First-principles data

SrAg2GeS3Se (P2) by PBEsol+D3 => harmonic mean of the directional hole effective masses 0.447 mₑ
Lu4CuIn3 (#123), +1.6% biaxial strain in the (001) plane by r2SCAN => a-axis length 3.464 Å, cell length c 15.72 Å, mass density 9.756 g/cm³, avg. NN distance rNN 3.109 Å, shortest Cu–neighbor distance in the first coordination shell 2.939 Å, first-shell Cu bond distance (max.) 2.939 Å
calcium orthostannate (#55), -1.5% biaxial strain in the (010) plane by rigid-ion Morse (force field) => average volume per atom 13.0 Å^3/atom [experiment: unstrained Ca2SnO4 (Pbam): volume 13.02 Å³/atom (diffraction)]
Co6Mg3Al2Si (#71), at 1.5 GPa by PET-OMat-S (machine-learned potential) => average volume per atom 12.1 Å^3/atom